Computed values

## HgZn<sub>3</sub>S<sub>3</sub>Se [P3m1], +2% [1-100] uniaxial strain
Stillinger-Weber (force field) results
volume: 22.0 Å³ per atom

## AlB<sub>5</sub>N<sub>6</sub> [Amm2], at a pressure of 6 GPa
GFN1-xTB (tight binding) results
volume: 8.7 Å³ per atom

## L10 NiFe, biaxially strained by +2% in the (110) plane
LDA results
volume: 10.5 Å³ per atom
observed: unstrained NiFe (P4/mmm): volume = 11.49 Å³/atom (diffraction)

## RuFe3Si4 [R3], -0.5% biaxial strain in the (0001) plane
GGA-PBE results
volume: 11.6 Å³ per atom

## Li6NBr3 [Fm-3m], at 8 GPa
GGA-PBEsol results
volume: 14.5 Å³ per atom
observed: Li6NBr3 (Fm-3m) at ambient pressure: volume = 17.59 Å³/atom (diffraction)

## ordered Sn<sub>0.25</sub>Ge<sub>0.75</sub>Te [R-3m], biaxially strained by +0.8% in the (10-10) plane
GGA-PBE results
volume: 29.3 Å³ per atom

## Cu<sub>3</sub>BrI<sub>2</sub> [Cm], Imm2 ordering
GFN1-xTB (tight binding) results
volume: 28.0 Å³ per atom

## LiNbO3-type LiTaO<sub>3</sub>, biaxially strained by +0.75% in the (0001) plane
PET-MAD-S 1.6+D3(BJ) (machine-learned potential) results
volume: 10.4 Å³ per atom
observed: unstrained LiTaO3 (R3c): volume = 10.56 Å³/atom (diffraction)